Compound; Space group; Theory; Volume [Å³ per atom]; experimental value
orthorhombic Na3VB6O13; No. 19; rev-vdW-DF2; 10.7; volume = 10.77 Å³/atom (273 K, diffraction)
rock-salt SnTe; No. 225; r²SCAN; 32.3; volume = 31.45 Å³/atom (diffraction)
orthorhombic Cs2AgF4; No. 64; PBE+D3; 21.8; Cs2AgF4 (I4/mmm): volume = 21.27 Å³/atom (diffraction)
hexagonal NaAl11O17; No. 194; rVV10; 10.9; volume = 10.53 Å³/atom (diffraction)